First-principles data

[PET-OMat-S (machine-learned potential)] PtN2 (Pa-3, #205), uniaxial strain ε = +0.5% along [001]: volume = 9.6 Å³ per atom
[DFT (r2SCAN)] Sc2PAlO6 (R3, #146): volume = 11.3 Å³ per atom
[DFT-PBEsol] Y2CoPt3Si4 (P-4m2): volume = 16.3 Å³ per atom
[DFT-PBEsol] fcc Rh, +2% isotropic strain within the (110) plane: volume = 13.9 Å³ per atom [observed: unstrained Rh (Fm-3m): volume = 13.75 Å³/atom (diffraction)]
[CHGNet 0.3.0 (machine-learned potential)] 36H-SiC, -2.25% isotropic strain within the (0001) plane: volume = 10.2 Å³ per atom [observed: unstrained SiC (P3m1): volume = 10.33 Å³/atom (diffraction)]
[SevenNet-0 (machine-learned potential)] UCu2P2O10 (C2/m, #12), +1% isotropic strain within the (010) plane: volume = 13.8 Å³ per atom
[DFT (r2SCAN)] CuO (P63mc): volume = 11.2 Å³ per atom [observed: CuO (C2/c): volume = 10.11 Å³/atom (diffraction)]
[GFN1-xTB (tight binding)] Nb7Cr (I4/mmm): volume = 17.7 Å³ per atom
[DFT-PBEsol] Mn3Co4Pt (P-4m2, #115) (remark: doubtful): volume = 11.3 Å³ per atom
[r²SCAN+D4] C7H7NO2S4 (P2_1/c, #14), 1 GPa: volume = 11.2 Å³ per atom [observed: C7H7NO2S4 (P21/c) at ambient pressure: volume = 11.97 Å³/atom (100 K, diffraction)]
[HISS] cubic Nb3Sn, uniaxial strain ε = +2.4% along [001]: volume = 18.4 Å³ per atom [observed: unstrained Nb3Sn (Pm-3n): volume = 18.49 Å³/atom (diffraction)]
[DFT (LDA)] Cu2HPTe4 (P1, #1) (remark: doubtful): volume = 22.8 Å³ per atom